{"compound": "triclinic Pb3W2Tc2O13", "space_group": "P1, No. 1", "method": "r²SCAN+U", "volume [Å³ per atom]": 14.3}
{"compound": "orthorhombic Cs2KNbSn5", "space_group": "Cmcm, No. 63", "method": "r²SCAN", "density [g/cm³]": 4.54, "energy above competing phases [meV/atom]": 99, "cohesive energy [eV/atom]": 2.99, "states at Fermi level [per eV per atom]": 0.37}
{"compound": "K2NiF4-type Rb2ZnF4", "method": "PBE", "volume [Å³ per atom]": 17.7}
{"compound": "triclinic MnWO5", "space_group": "P-1, No. 2", "method": "r²SCAN+U", "formation energy [eV per atom]": -1.98}
{"compound": "triclinic SBr4Cl2", "space_group": "P1, No. 1", "method": "r²SCAN+rVV10", "density [g/cm³]": 3.34, "energy above competing phases [meV/atom]": 33, "cohesive energy [eV/atom]": 1.77}
{"compound": "Ge", "space_group": "I4/mmm", "experimental value": "Ge (Fd-3m): volume 22.63 Å³/atom (diffraction)", "method": "r²SCAN", "volume [Å³ per atom]": 24.2}
{"compound": "PuPt3", "space_group": "Pm-3m", "experimental value": "volume 17.29 Å³/atom (diffraction)", "method": "r²SCAN", "volume [Å³ per atom]": 17.7}
{"compound": "trigonal V3Os5Si", "space_group": "P3m1, No. 156", "method": "r²SCAN", "formation energy [eV per atom]": -0.28}
{"compound": "hexagonal TaC", "space_group": "P6_3/mmc, No. 194", "experimental value": "TaC (Fm-3m): volume 11.04 Å³/atom (diffraction)", "method": "PBE", "volume [Å³ per atom]": 11.8}
{"compound": "tetragonal Sr5Pt2Pb", "space_group": "I4/mcm, No. 140", "method": "r²SCAN", "magnetic moment [μB per atom]": 0.00}
{"compound": "NaRu2Ge2", "space_group": "Fddd", "method": "the learned potential PET-MAD, at its own relaxed structure and not DFT's", "volume by a learned potential [Å³ per atom]": 19.71, "formation energy by a learned potential [eV per atom]": -0.167, "energy above rivals by a learned potential [meV per atom]": 48}
{"compound": "orthorhombic NaCaBe2F7", "space_group": "Pna2_1, No. 33", "method": "DD-RSH-CAM", "calculated excess of the least direct gap over the band gap by DD-RSH-CAM [eV]": 0.00}
{"compound": "monoclinic Sc2ThS4", "space_group": "P2/m, No. 10", "method": "r²SCAN", "bulk modulus [GPa]": 80}
{"compound": "trigonal MgGe2N2", "space_group": "P-3m1, No. 164", "method": "r²SCAN+rVV10", "calculated least direct gap [eV]": 2.30}
{"compound": "hexagonal ZrRuGa", "space_group": "P-62m, No. 189", "method": "PBE", "formation energy [eV per atom]": -0.58}
{"compound": "orthorhombic Gd2O3", "space_group": "Pnma, No. 62", "experimental value": "Gd2O3 (Ia-3): formation enthalpy -433.9 kcal/mol (298 K, combustion calorimetry)", "method": "r²SCAN", "formation energy [eV per atom]": -3.62}